Mn2O(BO3) (P21/c): theory against experiment

Néel temperature. Calculations give 68 K with r²SCAN+U. Experiment gives 26 K (by magnetisation and heat capacity, on a single crystal).